Calculated properties

Task: estimate the evGW0@PBEsol result for tetragonal ordered SrS$_{0.25}$Se$_{0.75}$ [P4/mmm].
Answer: theoretical band gap 3.8 eV

Task: estimate the r2SCAN+rVV10 result for trigonal ordered HfS$_{0.5}$Se$_{1.5}$ [P$\bar{3}$m1].
Answer: formation energy -1.6 eV per atom

Task: estimate the HSE06 result for trigonal GaBP$_{2}$ [P3m1] (+3% biaxial strain in the (0001) plane).
Answer: volume 17 Å³ per atom

Q: What does PBEsol give for SrMg2PtGa [I4mm]?
A: The volume is 23 Å³ per atom.

Task: estimate the r2SCAN+SOC result for tetragonal YPdZnSi$_{2}$ [I$\bar{4}$m2].
Answer: formation energy -0.8 eV per atom

Task: estimate the PBEsol result for alpha-MgH$_{2}$ [P4$_{2}$/mnm].
Answer: volume 10 Å³ per atom
Measurements on MgH2 (P42/mnm) find a volume of 10.27 Å³/atom (diffraction).

Q: What does r2SCAN+D3(BJ) give for trigonal LiI [P$\bar{3}$m1] (-1% uniaxial strain along [1-100])?
A: The energy relative to the unstrained cell is 0.117 meV/atom and the uniaxial stress, positive in tension is -0.116 GPa.

Q: What does r²SCAN give for delafossite LaCuO$_{2}$ [R$\bar{3}$m] (+3% uniaxial strain along [11-20]) (remark: without LO-TO splitting)?
A: The highest zone-center phonon frequency is 650 cm⁻¹.
Measurements on unstrained LaCuO2 (3-layer polytype, R-3m) find a highest zone-centre phonon of 652 cm⁻¹ (powder, Raman).

Task: estimate the HSE06 result for tetragonal MgIn$_{2}$Te$_{4}$ [I4/m].
Answer: formation energy -0.5 eV per atom

Q: What does PET-OMat-S (machine-learned potential) give for Mg4RhNi [I422]?
A: The shear modulus (Hill average) is 28.43 GPa, the Young's modulus (Hill average) is 73.79 GPa, the elastic constant C11 is 88.86 GPa, the elastic constant C12 is 60.85 GPa, the elastic constant C13 is 36.39 GPa and the elastic constant C33 is 102.7 GPa.

Task: estimate the PBEsol result for CuAlS2 [P-4m2].
Answer: lowest optical phonon at the zone centre (negative if imaginary) 99.56 cm⁻¹, mean lattice thermal conductivity at 300 K 11.46 W/(m K), lattice thermal conductivity across the c axis at 300 K 12.52 W/(m K) and mean lattice thermal conductivity at 300 K with a single isotope of each element 11.56 W/(m K)

Q: What does r²SCAN give for ZnSiSb2 [I-42d] (+0.5% biaxial strain in the (100) plane)?
A: The lowest optical phonon at the zone centre (negative if imaginary) is 60.65 cm⁻¹.

Q: What does r2SCANh give for orthorhombic Na$_{2}$CuAs [Cmcm] (+2% uniaxial strain along [001])?
A: The volume is 21 Å³ per atom.

Q: What does HSE06 give for tetragonal Ti$_{3}$NiRh$_{2}$ [P4/mmm]?
A: The formation energy is -0.7 eV per atom.

Task: estimate the r²SCAN result for Cs4Sr4AsPBi2 [I4mm] (remark: without LO-TO splitting).
Answer: highest zone-center phonon frequency 186 cm⁻¹

Task: estimate the HSE06 result for CuAu-ordered Ga2AsP [P-4m2] (1 + 1 superlattice).
Answer: theoretical band gap 1.9 eV
Experimentally, Ga2AsP (alloy, F-43m) has a band gap of 2.0 eV (300 K).